Calculated properties

Hf₂Zr₃CrN₆ in P3̄m1, Nb_Zr center (site 2 of 2), 1/9 substitution; HSE06; net magnetic moment of the simulation cell (spin only): 4.946 Bohr magnetons; largest local spin magnetic moment μ_spin: 2.183 Bohr magnetons
AgZnPS4 in I-4; PBEsol; calculated bandgap: 2.31 eV; vs experiment: AgZnPS4 (Pna21): optical gap 2.76 eV (at an unstated temperature)
MnCoPtAl(110) surface in F4̄3m, 6.3 Å thick film; LDA (VWN); net spin moment: 1.17 Bohr magnetons per atom
Ag3ZnIn3 in P63/mmc, (0001) surface, 8.9 Å film; PBEsol; electron work function: 4.24 eV
Pd3Pb2Te2 in Pmmn, neutral Pd vacancy (9-fold site), 28-atom cell; r²SCAN+rVV10; electronic density of states near the Fermi level (within about 0.4 eV): 0.327 states/eV per atom
MgZrAl in P-62m; HSE06; electronic density of states near the Fermi level (within about 0.4 eV): 0.433 states/eV per atom
Ba₂LaNbO₆ in R3̄, Mo_Nb center, 1/4 substitution; DSH; calculated energy gap between occupied and unoccupied states: 2.692 eV; net magnetic moment of the simulation cell (spin only): 1 Bohr magnetons; largest local spin magnetic moment μ_spin: 0.822 Bohr magnetons
NbRu₃Co₂Al₄(110) surface in P4mm, 8.5 Å thick film; PBEsol; calculated bandgap: 0.00 eV
K2CdGeSe4 in I-42m, (001) surface, 6.8 Å film; r2SCAN; ionization potential (IP): 5.89 eV
CoPdNi5 in R3m, (11-20) surface, 6.3 Å film; PBEsol; net spin moment: 0.81 Bohr magnetons per atom
NiTi₂O₅ in Cmcm; r²SCAN+rVV10; largest local spin magnetic moment μ_spin: 1.663 Bohr magnetons
Ca₂Pd₃Sn₂ in R3m, Na_Ca center (11-fold site), 12.5% Na-doped; r2SCAN; electronic density of states near the Fermi level (within about 0.4 eV): 0.487 states/eV per atom
gamma-TiAl in P4/mmm, Pb substituting for Ti, 1 in 16; PBEsol; electronic density of states near the Fermi level (within about 0.4 eV): 0.828 states/eV per atom
ZrTaC2 in P4/nmm, (100) surface, 9.6 Å film; PET-MAD-S 1.6 (machine-learned potential); surface energy σ: 3.44 J/m^2
Si₆C₅Ge in P4̄m2, V_C× center (site 2 of 3), 48-atom supercell, referenced to the pure elements; r2SCAN (remark: doubtful: it includes the strain energy of another functional's geometry); formation energy: 0.37 eV
B1 neptunium monosulfide(001) surface, 10.8 Å thick film; r2SCAN; electronic density of states near the Fermi level (within about 0.2 eV): 0.973 states/eV per atom; DOS spin polarization near E_F: 52.75 %; largest local spin magnetic moment μ_spin: 4.050 Bohr magnetons